First-principles data

When NaIn [Fd-3m] is calculated with PET-OMat-S (machine-learned potential), the mean atomic volume is 26.3 A^3/atom. When it is measured, the volume is 24.63 Å³/atom (diffraction).

We ran PBE+D3(BJ) on B32 LiZn and found that its mean atomic volume is 13.5 A^3/atom. In the lab, LiZn (Fd-3m) shows a volume of 15.14 Å³/atom (diffraction).

When InGa2PSb2 [I-4m2] is calculated with DFT (LDA), the mean atomic volume is 26.7 A^3/atom.

We ran DFT-PBEsol on InAlPSb [P3m1] and found that its elastic stiffness constant C33 is 119.2 GPa, its elastic stiffness constant C44 is 21.54 GPa, its polycrystalline Poisson's ratio ν (Hill average) is 0.302, its empirically estimated Vickers hardness is 3.871 GPa, its aggregate compressional wave velocity VP is 4.459 km/s and its speed of sound (shear waves, polycrystal) is 2.376 km/s.

We ran PBEsol on HSE06 bands+SOC on wurtzite AlP [P63mc] and found that its 300 K hole mobility along the crystallographic c axis is 78.07 cm2/V·s.

When LuTl3 [Pm-3m] is calculated with DFT (LDA), the formation energy per atom is -0.25 eV/atom.

We ran DFT-r2SCAN on HfNb2N3 [I4/mmm] and found that its mean atomic volume is 11.1 A^3/atom.

When zinc-blende boron phosphide [F-43m] (-2.4% equibiaxial strain in (001)) is calculated with DFT-PBEsol (remark: without LO-TO splitting), the highest phonon wavenumber at q = 0 (without LO–TO splitting) is 842 cm^-1. In the lab, unstrained BP (zinc blende, F-43m) shows a highest zone-centre phonon of 794 cm⁻¹ (300 K, Raman scattering).